Calculated properties

Task: estimate the DFT (r2SCAN) result for Au3NbTe4 in Imm2.
Answer: atomic volume 28.5 Å3/atom

Task: estimate the DFT (PBEsol) result for the lead tin sulfide PbSn₂S₃ in No. 164 (uniaxial [11̄00] strain of -0.75%).
Answer: atomic volume 24.2 Å3/atom

Task: estimate the r2SCAN+D3(BJ) result for C₁₄H₄S₁₂ in No. 2.
Answer: atomic volume 15.1 Å3/atom
In experiments on C14H4S12 (P-1), the volume is 15.67 Å³/atom (292 K, diffraction).

Task: estimate the PET-OMat-S (machine-learned potential) result for the chromium antimonide CrSb₂ in No. 34 (uniaxial [100] strain of +2%).
Answer: atomic volume 23.8 Å3/atom
When unstrained CrSb2 (Pnnm) is measured, the volume is 22.59 Å³/atom (diffraction).

Q: What does PET-OMat-S+D3(BJ) (machine-learned potential) give for SeBr₃ in No. 8 (under 1 GPa)?
A: The atomic volume is 29.1 Å3/atom.

Task: estimate the DFT (r2SCAN) result for intermetallic FeCo₃ in No. 194.
Answer: atomic volume 11.1 Å3/atom

Task: estimate the WC result for the magnesium cadmium sulfide MgCd₂S₃ in No. 156.
Answer: atomic volume 24.0 Å3/atom

Q: What does PET-OMat-S (machine-learned potential) give for Tl2AsBi in I-42d?
A: The atomic volume is 37.3 Å3/atom.

Q: What does rigid-ion Morse (force field) give for the lithium zinc scandium oxide LiZn₂ScO₄ in No. 39 (remark: doubtful: it relaxed to a cell whose proportions differ from the given one's by over 8%)?
A: The atomic volume is 12.1 Å3/atom.

Task: estimate the DFT (PBEsol) result for intermetallic Fe₃PtMn₄ in No. 47.
Answer: atomic volume 10.8 Å3/atom

Q: What does SevenNet-0 (machine-learned potential) give for Ba4NiAgO8 in Cmmm?
A: The atomic volume is 16.2 Å3/atom.

Task: estimate the MACE-MPA-0 (machine-learned potential) result for ordered Zr₅Cu₂In₀.₅Ga₀.₅ in No. 65 (under 5 GPa).
Answer: atomic volume 18.5 Å3/atom

Q: What does DFT (PBEsol) give for the tantalum silicide Ta₂Si₃ in No. 12?
A: The atomic volume is 14.9 Å3/atom.

Q: What does DFT (PBEsol) give for AgBC₄N₄ in No. 215?
A: The atomic volume is 18.4 Å3/atom.

Task: estimate the MACE-MPA-0 (machine-learned potential) result for Cs₂ZnSnTeSe₃ in No. 8.
Answer: atomic volume 36.6 Å3/atom

Q: What does DFT (PBEsol) give for ordered Cd₀.₆Zn₀.₄S₀.₂Te₀.₈ in No. 8 (under 1 GPa)?
A: The atomic volume is 28.9 Å3/atom.

Task: estimate the DFT (r2SCAN) result for Ti3Ir2Cu in P-3m1.
Answer: atomic volume 14.7 Å3/atom

Task: estimate the hybrid DFT (HSE06) result for the barium molybdenum oxide BaMoO₄ in No. 141.
Answer: atomic volume 19.1 Å3/atom
In the lab, BaMoO4 (I41/a) shows a volume of 16.67 Å³/atom (298 K, diffraction).

Q: What does MACE-MPA-0 (machine-learned potential) give for La2CuIrAs2O2 in P-4m2 (-3% biaxial strain in the (001) plane)?
A: The atomic volume is 17.8 Å3/atom.

Task: estimate the PET-OMat-S (machine-learned potential) result for MnFe2Co4Pt2 in P3m1.
Answer: atomic volume 12.6 Å3/atom

Task: estimate the r2SCAN+rVV10 result for C2H2N6O4 in P21/c.
Answer: atomic volume 10.6 Å3/atom
As measured, it has a volume of 11.47 Å³/atom (293 K, diffraction).

Q: What does DFT (r2SCAN) give for In2Al5P5As2 in R3m?
A: The atomic volume is 22.6 Å3/atom.

Q: What does r2SCAN+rVV10 give for Pb4Sb6S13 in P1?
A: The atomic volume is 24.8 Å3/atom.
In the lab, Pb4Sb6S13 (P1) shows a volume of 25.01 Å³/atom (diffraction).

Task: estimate the DFT (PBEsol) result for PbCdSSe in No. 8.
Answer: atomic volume 23.8 Å3/atom